DFT results

Crystal  Symmetry  Functional  Result  experiment
barium lutetium indium selenide (Ba$_2$LuInSe$_5$)  Cmc2$_1$  hybrid DFT (HSE06)  calculated band-gap energy 2.09 eV  -
Li$_3$PbPS$_5$  C2  a learned potential, which relaxed it where DFT didn't  MLIP-optimized volume 21.59 Å³ per atom; ML-potential formation energy at its own relaxed geometry -0.870 eV per atom; E$_{hull}$ (ML potential only, no DFT relaxation) 123 meV per atom  -
strontium beryllium oxide (SrBe$_3$O$_4$)  P$\bar{6}$2c  DFT-PBE  shear modulus G 78 GPa; Young's modulus 196 GPa  -
LaHTe  P$\bar{6}$m2  r2SCAN+rVV10  net spin moment 0.00 Bohr magnetons per atom  -
In(TeO3)Cl  P21/c  r2SCAN+rVV10  net spin moment 0.00 Bohr magnetons per atom  -
cesium fluoride (CsF$_2$)  Pa$\bar{3}$  DFT (r2SCAN)  net spin moment 0.33 Bohr magnetons per atom  -
lithium zinc vanadium nitride (Li$_3$Zn$_2$VN$_4$)  C2  DFT-PBEsol  calculated density 4.31 g cm⁻³  -
NaLi2As  Fm-3m  PBEsol, Reuss's bound at 300 K  PBEsol Reuss bulk modulus K$_R$ at 300 K 31.4 GPa  -
witherite (BaCO3)  Pnma  DFT (r2SCAN)  bulk modulus 54 GPa  bulk modulus = 48 GPa (powder, high-pressure X-ray diffraction)
CaYTl  P63/mmc  DFT (r2SCAN)  bulk modulus 46 GPa  -
La-Lu-Ir-Pb compound La$_4$LuIrPb$_2$  I4/mcm  DFT (r2SCAN)  formation enthalpy -0.71 eV per atom  -
LiMn2SbTe  P4mm  DFT (r2SCAN)  calculated density 4.76 g cm⁻³; E$_{hull}$ (compound itself excluded from the hull) 42 meV per atom; E$_{coh}$ per atom 3.10 eV per atom  -